TPSSh predicts that substitutional niobium on the tantalum site in TaAt$_4$ in C2/m (25% Nb doping) has a theoretical largest eigenvalue gap in the neighborhood of the Fermi level of 0.577 eV and a theoretical energy of the lowest unoccupied state relative to the highest occupied state of 0.577 eV. HSE06 gives substitutional lithium on the mercury site in Cu$_2$HgSnS$_4$ in I$\bar{4}$2m (on 1 of 4 sublattice sites) a theoretical largest eigenvalue gap in the neighborhood of the Fermi level of 0.981 eV and a theoretical energy of the lowest unoccupied state relative to the highest occupied state of 0.000 eV. When undoped Cu2HgSnS4 (I-42m) is measured, the band gap is 0.9 eV (powder, diffuse reflectance). HSE06+D3(BJ) predicts that W$_4$S$_7$Te in Pm has a theoretical largest eigenvalue gap in the neighborhood of the Fermi level of 1.139 eV and a theoretical energy of the lowest unoccupied state relative to the highest occupied state of 1.139 eV. HSE06 gives Al$_7$As$_2$Sb$_5$ in R3m a theoretical largest eigenvalue gap in the neighborhood of the Fermi level of 1.061 eV and a theoretical energy of the lowest unoccupied state relative to the highest occupied state of 1.061 eV. PBEsol predicts that Gd substituting for Ca in Ca2SnO4 in Pbam (1 in 8) has a theoretical largest eigenvalue gap in the neighborhood of the Fermi level of 2.543 eV and a theoretical energy of the lowest unoccupied state relative to the highest occupied state of 0.000 eV. Measurements on undoped Ca2SnO4 (Pbam) find a band gap of 5.05 eV. mBJ predicts that SrSe$_2$ in C2/c has a theoretical largest eigenvalue gap in the neighborhood of the Fermi level of 1.137 eV and a theoretical energy of the lowest unoccupied state relative to the highest occupied state of 1.137 eV. HSE06+D3(BJ) predicts that Au substituting for Hg in cinnabar (HgS) in P3221 (1 in 12) has a theoretical largest eigenvalue gap in the neighborhood of the Fermi level of 1.434 eV and a theoretical energy of the lowest unoccupied state relative to the highest occupied state of 0.000 eV. Experiment gives undoped HgS (cinnabar (alpha), P3121) a band gap of 2.1 eV (direct). PBEsol gives Cs₂AsBr₅ in I4mm, tetragonal a theoretical largest eigenvalue gap in the neighborhood of the Fermi level of 2.518 eV and a theoretical energy of the lowest unoccupied state relative to the highest occupied state of 2.518 eV. DSH predicts that a neutral C vacancy (2-fold site) in CaC4O4 in I41/amd (36-atom cell) has a theoretical largest eigenvalue gap in the neighborhood of the Fermi level of 5.808 eV, a theoretical energy of the lowest unoccupied state relative to the highest occupied state of 5.808 eV, a net spin magnetization integrated over the cell of 2 μB and a largest single-site spin moment (m$_{max}$) of 0.888 μB. TPSSh gives substitutional platinum on the tin site in 1T-SnS$_2$ (on 1 of 9 sublattice sites) a theoretical largest eigenvalue gap in the neighborhood of the Fermi level of 2.256 eV and a theoretical energy of the lowest unoccupied state relative to the highest occupied state of 2.256 eV. When undoped SnS2 (P-3m1) is measured, the band gap is 2.29 eV (300 K, piezoreflectance). HSE06 gives Pb$_7$S$_3$Se$_4$ in C2/m a theoretical largest eigenvalue gap in the neighborhood of the Fermi level of 0.790 eV and a theoretical energy of the lowest unoccupied state relative to the highest occupied state of 0.790 eV. HSE06 gives SnPtS2Se2 in C2 a theoretical largest eigenvalue gap in the neighborhood of the Fermi level of 0.713 eV and a theoretical energy of the lowest unoccupied state relative to the highest occupied state of 0.713 eV.